{"formula": "In", "sg": "Pm-3m, No. 221", "xc": "DFT-PBE", "density of states within about 0.2 eV of the Fermi energy [states/eV per atom]": 0.557, "avg. Fermi velocity v_F [10⁵ m/s]": 13.16}
{"formula": "MgAg2In", "sg": "Fm-3m, No. 225", "case": "-1.5% uniaxial strain along [111]", "xc": "DFT (LDA)", "remark": "doubtful: the k-mesh, or the interpolation on it, may be too coarse", "density of states within about 0.2 eV of the Fermi energy [states/eV per atom]": 0.216, "avg. Fermi velocity v_F [10⁵ m/s]": 13.82}
{"formula": "NbMoS4", "sg": "P-6m2, No. 187", "xc": "LDA (VWN)", "density of states within about 0.2 eV of the Fermi energy [states/eV per atom]": 0.433}
{"formula": "Sn5Si3", "sg": "P3m1, No. 156", "case": "+1.5% biaxial strain in the (0001) plane, other dimensions held", "xc": "PW91", "density of states within about 0.2 eV of the Fermi energy [states/eV per atom]": 0.114, "energy relative to the unstrained structure [meV per atom]": 4.002, "average in-plane normal stress (+ tensile, − compressive) [GPa]": 1.490}
{"formula": "BaSrTi2Se6", "sg": "P4/mmm, No. 123", "xc": "revPBE", "remark": "doubtful", "density of states within about 0.2 eV of the Fermi energy [states/eV per atom]": 0.328}
{"formula": "PbNdV2O5", "sg": "P4/mmm, No. 123", "xc": "DFT-PBEsol", "density of states within about 0.2 eV of the Fermi energy [states/eV per atom]": 1.003, "spin polarisation of the electronic states near the Fermi level [%]": 58.35, "largest on-site spin moment [μB]": 2.953}
{"formula": "AgAuCuBi", "sg": "P3m1", "xc": "DFT-PBE", "density of states within about 0.2 eV of the Fermi energy [states/eV per atom]": 0.359}
{"formula": "Ba2CuSe3", "sg": "P-6, No. 174", "xc": "DFT-PBEsol", "density of states within about 0.2 eV of the Fermi energy [states/eV per atom]": 0.800, "spin polarisation of the electronic states near the Fermi level [%]": -17.27, "largest on-site spin moment [μB]": 0.239}
{"formula": "K2TiMoO6", "sg": "P4/mmm, No. 123", "case": "at 20 GPa", "xc": "SCAN", "density of states within about 0.2 eV of the Fermi energy [states/eV per atom]": 0.087}
{"formula": "ZrNbCN", "sg": "R3m", "case": "+2% biaxial strain in the (0001) plane", "xc": "DFT-PBEsol", "density of states within about 0.2 eV of the Fermi energy [states/eV per atom]": 0.347, "avg. Fermi velocity v_F [10⁵ m/s]": 6.591, "average in-plane normal stress (+ tensile, − compressive) [GPa]": 10.17}
{"formula": "Ni4SiGe", "sg": "P-6m2, No. 187", "xc": "DFT-PBE", "density of states within about 0.2 eV of the Fermi energy [states/eV per atom]": 0.575}
{"formula": "LaIrSi3", "sg": "I4mm, No. 107", "case": "-1.5% biaxial strain in the (110) plane", "xc": "AM05", "density of states within about 0.2 eV of the Fermi energy [states/eV per atom]": 0.322, "energy relative to the unstrained structure [meV per atom]": 6.335, "average in-plane normal stress (+ tensile, − compressive) [GPa]": -3.804}
{"formula": "Ti2IrCo2Al", "sg": "Amm2", "xc": "vdW-DF-cx", "density of states within about 0.2 eV of the Fermi energy [states/eV per atom]": 0.765}
{"formula": "WMo", "sg": "Cmmm, No. 65", "xc": "RPBE", "density of states within about 0.2 eV of the Fermi energy [states/eV per atom]": 0.537, "energy relative to the P4/mmm phase [meV per atom]": 1.83}
{"formula": "TiMoCN", "sg": "P3m1, No. 156", "case": "on the lattice of ZrMoCN", "xc": "DFT-PBEsol", "density of states within about 0.2 eV of the Fermi energy [states/eV per atom]": 0.986, "avg. Fermi velocity v_F [10⁵ m/s]": 2.264}
{"formula": "LuAuPF", "sg": "R3m, No. 160", "xc": "optB88-vdW", "density of states within about 0.2 eV of the Fermi energy [states/eV per atom]": 0.288, "avg. Fermi velocity v_F [10⁵ m/s]": 3.308}
{"formula": "PbCaZrNbO6", "sg": "F-43m", "xc": "DFT-PBE", "density of states within about 0.2 eV of the Fermi energy [states/eV per atom]": 0.335}
{"formula": "SnSi3", "sg": "P-3m1, No. 164", "case": "on the lattice of GeSi3", "xc": "SCAN", "density of states within about 0.2 eV of the Fermi energy [states/eV per atom]": 0.079}
{"formula": "MoNbVSi6", "sg": "P2", "xc": "DFT (LDA)", "remark": "doubtful: the k-mesh, or the interpolation on it, may be too coarse", "density of states within about 0.2 eV of the Fermi energy [states/eV per atom]": 0.405}
{"formula": "Au", "sg": "Fm-3m, No. 225", "xc": "DFT (LDA)", "density of states within about 0.2 eV of the Fermi energy [states/eV per atom]": 0.272, "avg. Fermi velocity v_F [10⁵ m/s]": 13.86, "modulus of rigidity (Hill average) [GPa]": 40.01, "isotropic Young's modulus in the Voigt–Reuss–Hill (VRH) scheme [GPa]": 112.8, "elastic stiffness constant C11 [GPa]": 236.0, "elastic stiffness constant C12 [GPa]": 196.5, "expt.": "shear modulus 27.5 GPa, Young's modulus 79 GPa, C11 194 GPa (single crystal), C12 163.1 GPa (fcc, 300 K)"}
{"formula": "IrRh2", "sg": "P-3m1, No. 164", "case": "-2.4% biaxial strain in the (0001) plane", "xc": "DFT-PBE", "density of states within about 0.2 eV of the Fermi energy [states/eV per atom]": 1.166, "energy relative to the unstrained structure [meV per atom]": 35.45, "average in-plane normal stress (+ tensile, − compressive) [GPa]": -17.77}
{"formula": "TiCo2Al", "sg": "P4/mmm, No. 123", "case": "-4.5% uniaxial strain along [001]", "xc": "DFT-PBEsol", "density of states within about 0.2 eV of the Fermi energy [states/eV per atom]": 0.708, "avg. Fermi velocity v_F [10⁵ m/s]": 2.755, "spin polarisation of the electronic states near the Fermi level [%]": -1.36, "largest on-site spin moment [μB]": 0.330, "energy relative to the unstrained structure [meV per atom]": 16.31, "uniaxial stress (+ tensile, − compressive) [GPa]": -10.24, "expt.": "unstrained TiCo2Al (Fm-3m): ordered moment 0.35 μB (for Co)"}
{"formula": "HfTiIr4", "sg": "F-43m, No. 216", "xc": "DFT-PBE", "density of states within about 0.2 eV of the Fermi energy [states/eV per atom]": 1.050}
{"formula": "ε-TiO", "xc": "GFN1-xTB (tight binding)", "density of states within about 0.2 eV of the Fermi energy [states/eV per atom]": 0.564, "energy relative to the C2/m phase [meV per atom]": 64.41}